DFT results

Ca3Fe3SbSi2O14 (space group P321) was studied in HSE06, where its calculated band-gap energy equals 4.10 eV.
ordered Hg0.5Cd0.5S (space group I-42d) was studied in r2SCAN+rVV10, where its calculated band-gap energy equals 0.62 eV.
Within DD-r2SCANH with spin-orbit coupling, Ba2Li3N4Ta (space group C2/c) is found to have a calculated band-gap energy of 3.97 eV.
Ag2O3 (space group Fdd2) was studied in HSE06, where its calculated band-gap energy equals 1.95 eV.
pyrochlore Hf2O7Y2 (space group Fd-3m) was studied in DD-RSH-CAM with spin-orbit coupling, where its calculated band-gap energy equals 5.98 eV.
Cs2Pd3S4 (space group Fmmm) was studied in HSE06, where its calculated band-gap energy equals 2.36 eV.
Within HSE06, BiN9 (space group P-1) is found to have a calculated band-gap energy of 3.19 eV.
Within HSE06, Lu2WO6 (space group P2/c) is found to have a calculated band-gap energy of 4.81 eV.
Within HSE06, Li24Nb7O32Sb (space group R3m) is found to have a calculated band-gap energy of 5.67 eV.
Within r2SCAN+rVV10, LiSbZr (space group P4/nmm) is found to have a calculated band-gap energy of 0.00 eV.
Within HSE06, Br3PbRb (space group Pnma) is found to have a calculated band-gap energy of 3.60 eV.
Within G0W0 with spin-orbit coupling, CaSe2Zn (space group P-4m2) is found to have a calculated band-gap energy of 3.05 eV.
HfCuGa (space group P63/mmc) was studied in PBEsol, where its calculated band-gap energy equals 0.00 eV.
pyrochlore O7Pb2Ta2 was studied in HSE06, where its calculated band-gap energy equals 2.56 eV.
Within HSE06, As2Ca2Cd (space group Cm) is found to have a calculated band-gap energy of 1.38 eV. When it is measured, the band gap is 1.0 eV (UV/vis absorption).
Within HSE06, orthorhombic BiCrO3 is found to have a calculated band-gap energy of 3.30 eV. Measurements on BiCrO3 (monoclinic distorted perovskite, C2/c) find a band gap of 1.4 eV (powder, soft X-ray emission and absorption).
Within r2SCAN, Ce2Pd9Sb3 (space group Cmcm) is found to have a calculated band-gap energy of 0.00 eV.
Within HSE06, Cs7RbMg4(SeO4)8·24H2O (space group P1) is found to have a calculated band-gap energy of 6.19 eV.
Ta4W (space group I4/m) was studied in PBEsol, where its calculated band-gap energy equals 0.00 eV.
Within HSEsol, O3SrZn2 (space group Cmc2_1) is found to have a calculated band-gap energy of 3.29 eV.
Al5La2O24Sr6Ta3 (space group R-3m) was studied in G0W0 with spin-orbit coupling, where its calculated band-gap energy equals 5.71 eV.
GaNV3 (space group Cmcm) was studied in HSE06, where its calculated band-gap energy equals 0.00 eV.
MoCr11Si24 (space group F222) was studied in r2SCANh, where its calculated band-gap energy equals 1.13 eV.
Within HSE06, ordered ZnTe0.8S0.2 (space group Imm2) is found to have a calculated band-gap energy of 1.96 eV.
Within evGW0, AlBaGaSe4 (space group P4/nbm) is found to have a calculated band-gap energy of 3.78 eV.
Mg7Pr24Ti (space group P4/mmm) was studied in r2SCAN (remark: 4f levels left out), where its calculated band-gap energy equals 0.00 eV.
Within r2SCAN, As2CuTm (space group P4/nmm) (remark: 4f levels left out) is found to have a calculated band-gap energy of 0.00 eV.
GeO3Zn ilmenite was studied in r2SCAN, where its calculated band-gap energy equals 3.19 eV.
Within HSEsol, Ga8HgO48Se16Sr3 (space group P1) is found to have a calculated band-gap energy of 3.97 eV.
Ruddlesden–Popper Ba3O7Zr2 (start: r²SCAN) was studied in GW (G0W0 from r2SCAN), where its calculated band-gap energy equals 5.19 eV.
Within HSE06, Cd2OS (space group Pna2_1) is found to have a calculated band-gap energy of 1.65 eV.
Within G0W0 with spin-orbit coupling, MgO6Ti2Zn (space group R3) is found to have a calculated band-gap energy of 5.40 eV.